Simulation summary

With r2SCAN+D3, we obtain for K2CaC2O6 (R-3m) an isotropic modulus of rigidity of 24.1 GPa, an E (polycrystalline average) of 63.2 GPa, a polycrystalline Poisson's ratio ν of 0.314, a C11 of 136 GPa, a C12 of 44.4 GPa and a C13 of 35.6 GPa.
Measurements on Al2Ca (Fd-3m) find a Young's modulus of 85.5 GPa (nanoindentation) and a C11 of 97 GPa. With B3LYP, we obtain for C15 Al2Ca an isotropic modulus of rigidity of 35.5 GPa, an E (polycrystalline average) of 87.1 GPa, a polycrystalline Poisson's ratio ν of 0.228, a C11 of 105 GPa, a C12 of 27.4 GPa and a C13 of 27.4 GPa.
With PBEsol, we obtain for monoclinic arsenic tritelluride an isotropic modulus of rigidity of 22.6 GPa, an E (polycrystalline average) of 54.6 GPa, a polycrystalline Poisson's ratio ν of 0.207, a C11 of 47.9 GPa, a C12 of 9.7 GPa and a C13 of 10.8 GPa.
As measured, Er (P63/mmc) has a shear modulus of 28.3 GPa (CRC handbook value), a Young's modulus of 74.75 GPa, a Poisson's ratio of 0.238 (derived from other measured elastic data), a C11 of 86.34 GPa (hexagonal, single crystal, 298 K), a C12 of 29.4 GPa (295 K, measured values compiled by Hearmon) and a C13 of 22.22 GPa (hcp, 300 K). Calculations on Er (erbium metal) (P63/mmc) with vdW-DF2 yield an isotropic modulus of rigidity of 27.4 GPa, an E (polycrystalline average) of 68.3 GPa, a polycrystalline Poisson's ratio ν of 0.246, a C11 of 81.1 GPa, a C12 of 26.8 GPa and a C13 of 25.2 GPa.